DFT results

We ran GGA-PBE on NiHgAsBr (P3m1, no. 156) and found that its enthalpy of formation is -0.16 eV/atom.
When K₂PtH₄ (I4/mmm, no. 139) (-1.6% uniaxial strain along [100]) is calculated with GGA-PBEsol, the strain energy Es is 0.369 meV atom⁻¹ and the uniaxial tensile stress (negative in compression) is -0.330 GPa.
When BaY₂MnO₅ (Immm, no. 71) is calculated with SevenNet-0 (machine-learned potential), the V/N is 14.7 Å^3/atom.
When ordered Na₀.₇₅Li₀.₂₅S (P3̄m1, no. 164) (-2.4% biaxial strain in the (0001) plane) is calculated with vdW-DF-cx, the electron effective mass is 0.54 m₀.
We ran GGA-PBEsol on ordered Ge₀.₅Si₅.₅C (R3m, no. 160) (-1.2% biaxial strain in the (0001) plane) and found that its ε⊥ (normal to the (0001) plane) is 0.603 %.
We ran r²SCAN on ThRh₂Si₂ (I4/mmm, no. 139) (+1.2% biaxial strain in the (100) plane) (remark: without LO-TO splitting) and found that its top zone-centre optical mode is 378 cm-1.
We ran PET-OMAD-S (machine-learned potential) on InAl₂Sb₃ (P3m1, no. 156) and found that its V/N is 30.8 Å^3/atom.
When Zr₅HfCN₅ (P3m1, no. 156) is calculated with GGA-PBEsol, the density of states within about 0.4 eV of the Fermi energy is 0.297 states/eV per atom.
When a sheet of HfZrN2Br2 (+1.5% uniaxial strain in its plane, at right angles to a shortest lattice vector) is calculated with DFT-LDA, the electron effective mass is 0.62 m₀.
We ran PET-OMAD-S+D3(BJ) (machine-learned potential) on ordered Hf₀.₂₅Zr₀.₅Ti₀.₂₅O₂ (Cmm2, no. 35) (-1.5% biaxial strain in the (001) plane) and found that its strain energy Es is 6.087 meV atom⁻¹ and its mean in-plane stress (negative in compression) is -5.590 GPa.
We ran DFT-LDA on ordered In₀.₅Al₀.₅P₀.₂₅Sb₀.₇₅ (R3m, no. 160) and found that its density of states within about 0.2 eV of the Fermi energy is 0.052 states/eV per atom.
We ran DFT-LDA on La₂ScAlO₆ (C2/m, no. 12) (+3% biaxial strain in the (100) plane) and found that its V/N is 12.1 Å^3/atom.
When Hg₃S₂Se (P3m1, no. 156) is calculated with MACE-MPA-0+D3(BJ) (machine-learned potential), the lowest optical phonon frequency at Γ (imaginary shown as negative) is 17.05 cm-1.
We ran GW (G0W0@PBE) on CaTiO2Te (P4/mmm) and found that its theoretical lowest direct band-gap energy E_dir is 1.607 eV.
When InAlPSb (Pmm2) is calculated with DFT-LDA, the V/N is 26.3 Å^3/atom.
We ran PET-OMAD-S (machine-learned potential) on a sheet of NbSe2 (+3% uniaxial strain along a shortest lattice vector, other dimensions held) and found that its strain energy Es is 5.430 meV atom⁻¹ and its 2D uniaxial stress σ (positive in tension) is 1.759 N/m.
When ScNi₆AsP₃ (P6̄m2, no. 187) (+1.2% uniaxial strain along [0001]) is calculated with GGA-PBE, the density of states within about 0.4 eV of the Fermi energy is 0.561 states/eV per atom, the strain energy Es is 0.848 meV atom⁻¹ and the uniaxial tensile stress (negative in compression) is 2.015 GPa.
When ordered Si₀.₅Ge₀.₅ (Ama2, no. 40) (+1% uniaxial strain along [010]) is calculated with GGA-PBEsol, the V/N is 21.5 Å^3/atom.
We ran GGA-PBEsol on VN (Fm3̄m, no. 225) and found that its enthalpy of formation is -1.17 eV/atom. As measured, it has a formation enthalpy of -217 kJ/mol (cubic).
When ordered Ba₀.₅Ca₀.₅Cu₂O₂ (I4̄m2, no. 119) is calculated with MS2 (remark: doubtful: it includes the strain energy of another functional's geometry), the enthalpy of formation is -1.38 eV/atom.
We ran GGA-PBE on AuGaSSe (R3m) (on the lattice of AuInSSe) and found that its density of states within about 0.2 eV of the Fermi energy is 0.540 states/eV per atom and its average vF is 5.248 10⁵ m/s.
We ran rev-vdW-DF2 on ordered GeSe₀.₅S₀.₅ (Pmc2₁, no. 26) and found that its unit-cell edge length a is 3.788 Å, its lattice constant b is 4.348 Å, its length of lattice vector c is 10.83 Å, its mass per unit volume is 4.773 g/cm³, its average nearest-neighbor distance is 2.485 Å and its shortest Ge nearest-neighbour distance is 2.432 Å.
When double perovskite LiBa₂ReO₆ is calculated with r²SCAN, the mass per unit volume is 6.988 g/cm³, the average nearest-neighbor distance is 2.110 Å, the unit-cell edge length a is 8.123 Å and the average nearest-neighbor distance at the 12-coordinate Ba site is 2.876 Å. As measured, LiBa2ReO6 (Fm-3m) has a = 8.121 Å (single crystal, single-crystal diffraction).
When MgGeNP (P3m1) is calculated with GGA-PBE, the enthalpy of formation is -0.38 eV/atom.